formula & symmetry & functional & V/N [Å^3/atom] & lab value \\
\hline
tetragonal USi2 & - & r²SCAN & 18.7 & volume 18.14 Å³/atom (diffraction) \\
Ca2 Hf1 N4 Zr1 & P2/m & r²SCAN & 13.1 & - \\
Bi2 K1 Na1 Rb4 & P-6m2 & r²SCAN+rVV10 & 45.3 & - \\
Cl7 Cs3 Ti1 & P4/mbm & r²SCAN+rVV10 & 31.7 & - \\
CsNaMg2As2 & P4mm & r²SCAN+rVV10 & 28.6 & - \\
RbNa2(O2)2 & P1 & r²SCAN & 15.1 & - \\
Ga6 Mg1 Sn1 & Amm2 & r²SCAN & 19.4 & - \\
H1 Mg1 Pd3 & Pm-3m & r²SCAN & 12.7 & - \\
Au3 Ba2 Pt1 Sb4 & P-4m2 & r²SCAN+rVV10 & 25.8 & - \\
ScPt & Cmcm & r²SCAN & 18.1 & ScPt (Pm-3m): volume 17.45 Å³/atom (diffraction) \\
Tl4MnBr6 & P4/mnc & r²SCAN+U+rVV10 & 30.8 & - \\
In2 Tc1 Th6 & P-62m & r²SCAN & 29.1 & - \\